DFT results

compound & space group & system & experimental value & theory & volume [Å³/atom] \\
\hline
InGa$_2$AlP$_4$ & P-4m2, No. 115 & +1.5% uniaxial strain along [001] & - & PBEsol & 22 \\
Cu6SnSi & Pmm2 & +1.2% uniaxial strain along [010] & - & PBEsol & 13 \\
NiAgCu2 & P21/m & -2% biaxial strain in the (010) plane & - & EAM (force field) & 13 \\
Ti$_4$Fe$_2$CN & P-3m1, No. 164 & - & - & SevenNet-0 (machine-learned potential) & 12 \\
LuYAg$_6$ & R-3m, No. 166 & - & - & PBEsol & 19 \\
sodium niobate & R3m, No. 160 & - & NaNbO3 (Pbcm): volume 11.88 Å³/atom (diffraction) & r2SCAN & 12 \\
Ca2AuGaO4 & P4/mmm & - & - & RPBE & 14 \\
Pd2Au & Cmcm & at 8 GPa & - & PBEsol & 15 \\
fcc zirconium & - & - & Zr (Im-3m): volume 23.72 Å³/atom (diffraction) & SevenNet-0 (machine-learned potential) & 23 \\
Cu2ZnSnSe4 & I-42m & - & volume 22.93 Å³/atom (diffraction) & PBEsol & 23 \\
HfTiGeSi$_3$ & C2, No. 5 & -1.6% biaxial strain in the (010) plane & - & PBE & 15 \\
PtPbSTe & R3m, No. 160 & - & - & PBE & 25 \\
linnaeite (tricobalt tetrasulfide) & - & - & volume 14.84 Å³/atom (diffraction) & LDA & 13 \\
Sn3Ge3N8 & Imm2 & - & - & PBE & 12 \\
In$_3$GaSe$_2$S$_2$ & P3m1, No. 156 & +3% biaxial strain in the (0001) plane & - & PBE+D3(BJ) & 27 \\
In$_2$NSb & P-4m2, No. 115 & - & - & PBE+D3 & 24 \\
W$_3$Mo$_2$ & C2/m, No. 12 & -2% biaxial strain in the (010) plane & - & PBE & 16 \\
B2 rhodium aluminide & Pm-3m, No. 221 & - & - & LDA & 13 \\
rock-salt ZnTe & Fm-3m & - & ZnTe (F-43m): volume 28.22 Å³/atom (diffraction) & r2SCAN & 23 \\
yttrium niobate & P-42$_1$m, No. 113 & - & YNbO4 (C2/c): volume 12.36 Å³/atom (diffraction) & MACE-MPA-0 (machine-learned potential) & 14 \\
GeBiSbS4 & I-4m2 & at 8 GPa & - & MACE-MPA-0 (machine-learned potential) & 22 \\
Na2Bi2S3Te & Cm & +1.6% uniaxial strain along [100] & - & PBE & 27 \\
MoCrSi$_2$ & P2$_1$, No. 4 & - & - & MACE-MPA-0 (machine-learned potential) & 14 \\
Mg$_3$S$_2$Se & P-3m1, No. 164 & -1% biaxial strain in the (11-20) plane & - & LDA & 18 \\